First-principles data

TiMo2Si2C5 (space group R3m), +2% biaxial strain in the (0001) plane | PET-OMAD-S (machine-learned potential) (remark: without LO-TO splitting) | highest Γ-point phonon frequency: 778 cm^-1
orthorhombic RhRuZnZr (space group Pmmm) | SG4 | volume per atom: 15 Å³ per atom
SnPbS4 (space group P21/c) | LC-ωPBE (remark: doubtful: it includes the strain energy of another functional's geometry) | excess enthalpy over a mechanical mixture of Pa3̄ PbS₂ and Pa3̄ SnS₂: 0.697 meV atom⁻¹
Rb2AuAgSe2 (space group C2/m) | r²SCAN | enthalpy of formation: -0.8 eV atom⁻¹
hexagonal cesium bromide (space group P6₃/mmc), started as P63/mmc | r²SCAN (remark: without LO-TO splitting) | highest Γ-point phonon frequency: 92 cm^-1; vs expt.: CsBr (Pm-3m): highest zone-centre phonon = 76.39 cm⁻¹ (measured phonon dispersion)
MgSc2GeO6 (space group P-3m1), -1.6% biaxial strain in the (0001) plane | rigid-ion Morse (force field) | volume per atom: 12 Å³ per atom
cubic nickel germanide (space group P2₁3), on the lattice of NiSi | HSE12s | D(E) averaged from about 0.2 eV below to about 0.2 eV above EF: 0.209 states/eV per atom
monoclinic C₃Cd₂N₆Zn (space group C2/m) | r2SCAN+D3(BJ)-ATM (remark: without LO-TO splitting) | highest Γ-point phonon frequency: 2056 cm^-1
HgCdSn2Se4 (space group C2/m) | GGA-PBEsol | volume per atom: 24 Å³ per atom
KAsS2 (space group P-3m1) | GGA-PBEsol (remark: without LO-TO splitting) | highest Γ-point phonon frequency: 280 cm^-1
Mg2CdZnSe4 (space group I-42m) | LC-ωPBE | theoretical minimum direct band gap: 7.360 eV
rhombohedral Ge₅S₄Se (space group R3̄m) | N12 | enthalpy of formation: -0.1 eV atom⁻¹